Computed values

HSE06@PBE predicts that monoclinic GeSi2N4 (Cc) (-0.75% biaxial strain in the (001) plane) has a theoretical band gap of 5.1 eV.

PBEsol predicts that tetragonal Sr3Zr3In2N2 (P-4m2) (-2.4% biaxial strain in the (001) plane) has a strain along the (001) plane normal of 1.569 %.

PW91 predicts that cubic magnesium orthogermanate (Mg2GeO4) (Fd-3m) has a volume of 10 Å³ per atom. As measured, Mg2GeO4 (Fd-3m) has a volume of 10.01 Å³/atom (diffraction).

LAK predicts that Li3WCl6 (Fm-3m) (remark: doubtful: it includes the strain energy of another functional's geometry) has a ΔEf of -1.3 eV per atom.

PBEsol predicts that PtFe3 (R-3m) has a volume of 13 Å³ per atom. In experiments on PtFe3 (Pm-3m), the volume is 12.97 Å³/atom (diffraction).

r2SCAN+D3(BJ)-ATM gives tetragonal MgSnO2 (P42mc) a total energy with respect to the Imma-ordered phase of 20.98 meV per atom.

LDA gives orthorhombic GaAl2As3 (Imm2) (at 3 GPa) a directionally averaged hole effective mass (harmonic mean) of 0.204 m₀.

rigid-ion Morse (force field) gives Zn2SiO4 (I4/mmm) a volume of 10 Å³ per atom. Experimentally, Zn2SiO4 (R-3) has a volume of 12.42 Å³/atom (diffraction).